When K2PdAs2 [Cmcm] is calculated with PBE, the volume is 29.2 Å³ per atom. When RbAlTi2O6 [C2/m] is calculated with r²SCAN+rVV10, the volume is 13.2 Å³ per atom. When MnIr2 [Pnma] is calculated with r2SCAN, the volume is 13.8 Å³ per atom. We ran r²SCAN+rVV10 on NaCuFe2Se4 [I-4] and found that its volume is 23.1 Å³ per atom. When BaEuCd2 [Fm-3m] is calculated with r2SCAN, the volume is 34.1 Å³ per atom. When MnO2 [I41/amd] is calculated with r²SCAN+U, the volume is 10.2 Å³ per atom. Experimentally, MnO2 (P42/mnm) has a volume of 9.30 Å³/atom (diffraction). When Rh3TiTe6 [P-31c] is calculated with r2SCAN, the volume is 24.0 Å³ per atom. When Ag2MnCl6 [P-31m] is calculated with r²SCAN+U, the volume is 22.2 Å³ per atom. We ran r2SCAN on Re2Ir3Cu [Amm2] and found that its volume is 14.0 Å³ per atom. When RbMn2HTe2 [P4/mmm] is calculated with r²SCAN+rVV10, the volume is 24.3 Å³ per atom. We ran r²SCAN+U on MnRe2O6 [C2/m] and found that its volume is 11.3 Å³ per atom. When LiYZr2O6 [Pmn21] is calculated with r2SCAN, the volume is 12.9 Å³ per atom.